Crystal & Space group & Case & lab value & Theory & Calculated band gap [eV] \\
\hline
cubic perovskite PbHfO$_{3}$ & - & started as Pm-3m & PbHfO3 (perovskite, Pbam): band gap 3.4 eV (optical measurement) & revTPSS & 2.43 \\
rhombohedral MgZnO$_{2}$ & R$\bar{3}$m, #166 & - & MgZnO2 (alloy, P63mc): band gap 4.5 eV (film) & r²SCAN+rVV10 & 3.05 \\
tetragonal Zn$_{2}$SSe & P$\bar{4}$m2, #115 & +2.4% uniaxial strain along [001], other dimensions held & - & GW (G0W0@PBE) & 2.28 \\
CdZnSeTe & Pmm2 & - & - & GW (G0W0@PBE) & 1.44 \\
orthorhombic Hf$_{2}$ZrTiO$_{8}$ & C222, #21 & +1.5% biaxial strain in the (001) plane & - & DFT-PBEsol & 3.02 \\
monoclinic GeSiN$_{2}$O & Cm, #8 & +3% uniaxial strain along [010] & - & optB88-vdW & 3.06 \\
cubic BN & F$\bar{4}$3m, #216 & at 3 GPa & BN (cubic, F-43m) at ambient pressure: band gap 6.0 eV (uncertainty 0.5 eV, X-ray emission spectra) & PBEsol0 & 6.54 \\
orthorhombic Ta$_{3}$Mo$_{2}$ & Fmmm, #69 & on the lattice of W3Mo2 & - & TPSS & 0.00 \\
orthorhombic Sb$_{3}$O$_{7}$F & Cmmm, #65 & -1% biaxial strain in the (010) plane & - & DFT-PBEsol & 0.00 \\
Ga4Al4P7As & P3m1 & +1% uniaxial strain along [0001], other dimensions held & - & PBE0@PBE & 2.48 \\
orthorhombic HfSiO$_{4}$ & Cmmm, #65 & - & HfSiO4 (amorphous): band gap 6.0 eV & GW (G0W0@PBE) & 3.77 \\
rhombohedral Cd$_{2}$PCl & R3m, #160 & - & - & DFT-PBE & 0.00 \\